Calculated properties

[derived from a Pourbaix diagram (r2SCAN, with tabulated energies of ions and oxides)] cesium molybdenum selenide CsMo₃Se₃ (P6₃/m, no. 176): maximum Pourbaix decomposition energy per Mo atom at pH 0 from −0.2 to 0.2 V = 1.01 eV